First-principles data

1. TiSnSe₄ [P2/m], sheet, number of layers: 2: optB88-vdW work function 5.94 eV
2. Si₃Ge₂Sn [P3m1]: WC ΔEf 0.10 eV atom⁻¹
3. GaAlO₃ [Cm], N_O (next to 3 Ga), 16.7% N doping: GGA-PBE total magnetic moment per cell 1 μB, max. atomic spin moment ms 0.555 μB
4. (010)-oriented α-plumbous fluoride surface, film thickness 7.7 Å: GGA-PBE E_vac − E_VBM 6.34 eV
5. 1T-titanium(IV) selenide [P3̄m1], sheet, number of layers: 5: PBE+D3(BJ) work function 5.33 eV
6. BiSbSeTe₂ [R3m]: SevenNet-l3i5+D3(BJ) (machine-learned potential) wavenumber of the lowest-lying optical phonon at the Brillouin zone centre (negative if imaginary) 39.62 cm-1
7. (101̄0)-oriented wurtzite cadmium(II) telluride surface [P6₃mc], film thickness 12.1 Å: PBE0@PBE theoretical direct band gap 2.543 eV [expt.: CdTe (P63mc): band gap = 1.47 eV (film, UV-Vis absorption)]
8. (100)-oriented Sc₄AlN₅ surface [C2/m], film thickness 9.1 Å: LDA (remark: doubtful: it includes the strain energy of another functional's geometry) surface energy σ 3.67 J/m²